Task: estimate the PBE+D3(BJ) result for ZnSe (space group #129) (remark: without LO-TO splitting).
Answer: maximum zone-center phonon frequency (no LO-TO splitting) 244 cm-1
In the lab, ZnSe (zinc blende, F-43m) shows a highest zone-centre phonon of 205 cm⁻¹ (powder, 300 K, Raman scattering).

Q: What does MACE-MPA-0 (machine-learned potential) give for Ag$_4$In$_7$Sn (space group #215) (remark: without LO-TO splitting)?
A: The maximum zone-center phonon frequency (no LO-TO splitting) is 129 cm-1.

Q: What does PET-OMAD-S+D3(BJ) (machine-learned potential) give for ZrRuN$_2$ (space group #166) (under biaxial strain of +1% in the (0001) plane) (remark: without LO-TO splitting)?
A: The maximum zone-center phonon frequency (no LO-TO splitting) is 608 cm-1.

Q: What does rev-vdW-DF2 give for SnGeO$_2$ (space group #129) (remark: without LO-TO splitting)?
A: The maximum zone-center phonon frequency (no LO-TO splitting) is 523 cm-1.

Task: estimate the PET-MAD-S 1.6 (machine-learned potential) result for AlSbP$_2$F$_2$ (space group #10) (remark: without LO-TO splitting).
Answer: maximum zone-center phonon frequency (no LO-TO splitting) 492 cm-1

Task: estimate the r²SCAN+D3(BJ)-ATM result for spinel Y$_2$CdS$_4$ (space group #227) (pressurized to 0.5 GPa) (remark: without LO-TO splitting).
Answer: maximum zone-center phonon frequency (no LO-TO splitting) 344 cm-1

Task: estimate the PBE+D3(BJ) result for PI3 (space group R-3) (remark: without LO-TO splitting).
Answer: maximum zone-center phonon frequency (no LO-TO splitting) 289 cm-1

Task: estimate the PBEsol result for In$_2$BP$_2$As (space group #44) (remark: without LO-TO splitting).
Answer: maximum zone-center phonon frequency (no LO-TO splitting) 698 cm-1

Q: What does r2SCAN give for Y2InN3 (space group P-3m1) (at 5 GPa) (remark: without LO-TO splitting)?
A: The maximum zone-center phonon frequency (no LO-TO splitting) is 595 cm-1.

Task: estimate the PET-OMat-S (machine-learned potential) result for Mg4Cu4S5Se3 (space group R3m) (remark: without LO-TO splitting).
Answer: maximum zone-center phonon frequency (no LO-TO splitting) 367 cm-1

Task: estimate the PET-OMat-S (machine-learned potential) result for NdCoB$_2$ (space group #31) (remark: without LO-TO splitting).
Answer: maximum zone-center phonon frequency (no LO-TO splitting) 1030 cm-1

Q: What does SevenNet-l3i5 (machine-learned potential) give for NbMnFe4 (space group P-6m2) (remark: without LO-TO splitting)?
A: The maximum zone-center phonon frequency (no LO-TO splitting) is 388 cm-1.

Q: What does PBEsol give for LaBi (space group Fm-3m) (remark: without LO-TO splitting)?
A: The maximum zone-center phonon frequency (no LO-TO splitting) is 108 cm-1.

Q: What does SevenNet-l3i5 (machine-learned potential) give for Ga$_4$AlSbAs$_4$ (space group #119) (remark: without LO-TO splitting)?
A: The maximum zone-center phonon frequency (no LO-TO splitting) is 340 cm-1.

Task: estimate the MACE-MPA-0 (machine-learned potential) result for Li$_6$CdO$_4$ (space group #137) (remark: without LO-TO splitting).
Answer: maximum zone-center phonon frequency (no LO-TO splitting) 613 cm-1

Q: What does PBE give for GaAlP2 (space group R3m) (remark: without LO-TO splitting)?
A: The maximum zone-center phonon frequency (no LO-TO splitting) is 426 cm-1.

Task: estimate the PBE result for KCl (space group #225) (using the RbCl cell parameters) (remark: without LO-TO splitting).
Answer: maximum zone-center phonon frequency (no LO-TO splitting) 80 cm-1
Experimentally, unstrained KCl (NaCl structure, Fm-3m) has a zone-centre TO phonon of 143 cm⁻¹ (298 K, IR reflectivity analysis).

Q: What does GFN1-xTB (tight binding) give for SiGe (space group #156) ((0001) biaxial strain, ε$_∥$ = +3.6%, ε$_⊥$ = 0) (remark: without LO-TO splitting)?
A: The maximum zone-center phonon frequency (no LO-TO splitting) is 349 cm-1.
Measurements on Si0.5Ge0.5 (diamond-type random alloy, Fd-3m) find a highest zone-centre phonon of 490 cm⁻¹ (film, 300 K, Raman scattering).

Q: What does PET-OMat-S (machine-learned potential) give for In$_4$PAsSb$_2$ (space group #160) (remark: without LO-TO splitting)?
A: The maximum zone-center phonon frequency (no LO-TO splitting) is 284 cm-1.

Task: estimate the LAK result for Li$_2$O (space group #225) (under biaxial strain of +1% in the (111) plane) (remark: doubtful; without LO-TO splitting).
Answer: maximum zone-center phonon frequency (no LO-TO splitting) 514 cm-1
When unstrained Li2O (antifluorite, Fm-3m) is measured, the highest zone-centre phonon is 520 cm⁻¹ (powder, Raman spectroscopy).

Task: estimate the SevenNet-l3i5 (machine-learned potential) result for Pb$_2$SrInO$_6$ (space group #225) (remark: without LO-TO splitting).
Answer: maximum zone-center phonon frequency (no LO-TO splitting) 624 cm-1

Q: What does PET-OMat-S+D3(BJ) (machine-learned potential) give for a two-dimensional crystal of InSbSe$_3$ (using the BiSbSe$_3$ cell parameters) (remark: without LO-TO splitting)?
A: The maximum zone-center phonon frequency (no LO-TO splitting) is 195 cm-1.

Q: What does LDA give for Mg$_3$ZnO$_4$ (space group #123) (remark: without LO-TO splitting)?
A: The maximum zone-center phonon frequency (no LO-TO splitting) is 620 cm-1.

Task: estimate the r2SCAN result for ScAlO$_3$ (space group #155) (remark: without LO-TO splitting).
Answer: maximum zone-center phonon frequency (no LO-TO splitting) 695 cm-1

Q: What does SevenNet-0 (machine-learned potential) give for ThOs$_2$Si$_2$ (space group #139) ([001] axis strained by +3%, remaining dimensions unchanged) (remark: without LO-TO splitting)?
A: The maximum zone-center phonon frequency (no LO-TO splitting) is 320 cm-1.

Task: estimate the r2SCAN result for Sc$_4$In$_3$N$_7$ (space group #12) (remark: without LO-TO splitting).
Answer: maximum zone-center phonon frequency (no LO-TO splitting) 590 cm-1

Task: estimate the LDA result for PbF2 (space group Fm-3m) (remark: without LO-TO splitting).
Answer: maximum zone-center phonon frequency (no LO-TO splitting) 262 cm-1
In experiments on it, the highest zone-centre phonon is 257 cm⁻¹ (300 K, Raman scattering).

Task: estimate the r²SCAN+rVV10 result for a two-dimensional crystal of CaPb$_3$I$_8$ (remark: without LO-TO splitting).
Answer: maximum zone-center phonon frequency (no LO-TO splitting) 180 cm-1

Task: estimate the PET-OMat-S (machine-learned potential) result for ErHf$_2$Zr (space group #25) (remark: without LO-TO splitting).
Answer: maximum zone-center phonon frequency (no LO-TO splitting) 152 cm-1

Q: What does PBEsol give for Ba$_2$ZrSnO$_6$ (space group #123) (remark: without LO-TO splitting)?
A: The maximum zone-center phonon frequency (no LO-TO splitting) is 704 cm-1.

Task: estimate the PET-OMAD-S (machine-learned potential) result for ZrNb3Mo2N6 (space group P3m1) (remark: without LO-TO splitting).
Answer: maximum zone-center phonon frequency (no LO-TO splitting) 720 cm-1

Task: estimate the PBEsol result for orthorhombic NaH$_2$N (+3% strain applied along the [001] axis) (remark: without LO-TO splitting).
Answer: maximum zone-center phonon frequency (no LO-TO splitting) 3353 cm-1
Experimentally, unstrained NaH2N (Fddd) has a highest zone-centre phonon of 3258 cm⁻¹ (powder, 295 K, Raman spectroscopy).